Simulation summary

| compound | space group | system | theory | result | experimental value |
|---|---|---|---|---|---|
| cesium rubidium bismuth fluoride (Cs2RbBiF6) | R3, No. 146 | - | PBEsol | magnetic moment 0.0 μB/atom | - |
| cesium cobalt arsenide (CsCo2As2) | I4/mmm, No. 139 | compare: mixture | LDA | band gap calculated within the local density approximation 0.00 eV | - |
| Ta2ReB2 | P4/mbm | no spin | PBE | calculated density 15.70 g/cm3; atomisation energy per atom 8.02 eV/atom; density of states at the Fermi level 0.33 per eV per atom | - |
| FePO4 (ferric phosphate) | P6_3, No. 173 | - | r2SCAN+U | average volume per atom 21 Å³ per atom | FePO4 (P3121): volume = 13.73 Å³/atom (diffraction) |